DFT (r2SCAN) predicts that ScBeAlC₂ (P2/m, #10) has a density of 3.36 g/cm^3, an E_compound − E_competing phases of 31 meV atom⁻¹ and a cohesive energy E_c of 5.84 eV/atom.
DFT (r2SCAN) gives RbNaAg₂H₄ (I4̄, #82) a calculated bandgap energy of 2.01 eV.
PBE with harmonic solubility and trapping gives deuterium in iridium containing 220 ppm ruthenium at 530 °C a log10 K_S,eff (K_S,eff in mol m⁻³ Pa^−½) of -6.20.
BEEF-vdW gives Sc₂MgZrAs₄ (I4/mmm, #139) a magnetic moment of 0.00 μB per atom.
DFT (r2SCAN) predicts that LaGa₂ (I4₁/amd, #141) has a formation energy of -0.80 eV/atom. Measurements on LaGa2 (P6/mmm) find a formation enthalpy of -207.6 kJ/mol (298 K, direct synthesis calorimetry).
PBEsol Born-Oppenheimer dynamics gives +1.7%-strained GaP with one Al atom knocked off its site a threshold displacement energy (TDE) of 9.16 eV.
hybrid DFT (HSE06) predicts that Zr₂Sb₂S₇ (P3̄m1, #164) has a calculated bandgap energy of 0.54 eV.
r2SCAN+rVV10 gives CsNb₃Bi₂Sb₃ (P6₃/mmc, #194) a formation energy of -0.33 eV/atom.